DFT results

| formula | space group | system | method | remark | result | lab value |
|---|---|---|---|---|---|---|
| SnCN2 | P63/mmc | - | SevenNet-l3i5 (machine-learned potential) | - | volume 16.8 Å³/atom | - |
| AgLaO4Ti | P4/nmm, no. 129 | at a pressure of 12 GPa | PET-OMAD-S (machine-learned potential) | - | volume 12.2 Å³/atom | AgLaO4Ti (P4/nmm) at ambient pressure: volume 13.31 Å³/atom (diffraction) |
| B4Ga2N5P | P3m1, no. 156 | keeping the Al2B4N5P lattice | SCAN | doubtful | density of states within about 0.4 eV of the Fermi level 0.189 states/eV per atom | - |
| FeRh2Ge | I4/mmm | spins parallel | PBEsol+SOC | - | density of states within about 0.4 eV of the Fermi level 0.817 states/eV per atom; largest spin moment on one atom 2.946 μB; largest orbital moment on one atom, in size 0.072 μB | - |